First-principles data

the La-Ru-Sn compound La3RuSn (Pm-3m) (at 2 GPa) was studied in hybrid DFT (HSE06), where its volume per atom equals 31 Å³ per atom. Within DFT (PBEsol), the Nb-Ni-Pt compound Nb2NiPt (Pmm2) (at 2 GPa) is found to have a volume per atom of 15 Å³ per atom. Al5NAs2Sb2 (Cm) (at 0.5 GPa) was studied in DFT (PBEsol), where its volume per atom equals 23 Å³ per atom. Within optPBE-vdW, K2HgSe2 (C2/m) is found to have a volume per atom of 38 Å³ per atom. the copper magnesium iodide Cu2MgI4 (Cmmm) was studied in DFT (r2SCAN), where its volume per atom equals 28 Å³ per atom. WMoO5 (Pmma) was studied in DFT (r2SCAN), where its volume per atom equals 12 Å³ per atom. Cd3PbS2Te2 (Pm) was studied in DFT (r2SCAN), where its volume per atom equals 31 Å³ per atom. Within HISS+SOC, Sn (R-3m) is found to have a volume per atom of 27 Å³ per atom. Measurements on Sn (I41/amd) find a volume of 27.06 Å³/atom (298 K, diffraction). Within DFT (r2SCAN), SrCuO6I (P-31c) (-3% biaxial strain in the (0001) plane) is found to have a volume per atom of 13 Å³ per atom. the Lu-Ru-Zn compound LuRuZn4 (F-43m) was studied in DFT (PBEsol), where its volume per atom equals 15 Å³ per atom. ordered RbO4I0.5Br0.5 (I-4m2) (at 2.5 GPa) was studied in SG4, where its volume per atom equals 18 Å³ per atom. FeCo2Ga4 (I4/mmm) (+2.4% biaxial strain in the (001) plane) was studied in PET-OMat-S (machine-learned potential), where its volume per atom equals 14 Å³ per atom. the Fe-Pt-Cu compound Fe3Pt4Cu (P4/mmm) was studied in SevenNet-l3i5 (machine-learned potential), where its volume per atom equals 14 Å³ per atom. LaY3Ge2Mo2O16 (C2) (+3% biaxial strain in the (010) plane) was studied in DFT (PBEsol), where its volume per atom equals 13 Å³ per atom. the Rh-In compound RhIn2 (Fm-3m) was studied in DFT (PBEsol), where its volume per atom equals 21 Å³ per atom. Within DFT (PBEsol), gamma-TeO2 is found to have a volume per atom of 15 Å³ per atom. Experiment gives it a volume of 15.23 Å³/atom (diffraction). the sodium selenide Na2Se (Pn-3m) was studied in DFT (PBEsol), where its volume per atom equals 40 Å³ per atom. In the lab, Na2Se (Fm-3m) shows a volume of 26.31 Å³/atom (diffraction). Within rVV10, Zr5SSe9 (P3m1) is found to have a volume per atom of 26 Å³ per atom. IrCo2NiAl4 (R-3m) was studied in hybrid DFT (HSE06), where its volume per atom equals 12 Å³ per atom. Within DFT (r2SCAN), In4SiS3 (P2/c) is found to have a volume per atom of 22 Å³ per atom. Within DFT (r2SCAN), Ag3GeS4 (Pmn2_1) (+2% uniaxial strain along [001]) is found to have a volume per atom of 22 Å³ per atom. Within DFT (PBEsol), the Ta-Cr compound Ta2Cr3 (I4/mmm) is found to have a volume per atom of 14 Å³ per atom. Cr2FeGa (F-43m) was studied in mBEEF (remark: doubtful), where its volume per atom equals 13 Å³ per atom. Within hybrid DFT (HSE06), the thallium telluride Tl2Te (P-3m1) is found to have a volume per atom of 38 Å³ per atom. Experimentally, Tl2Te (C2/c) has a volume of 32.68 Å³/atom (293 K, diffraction).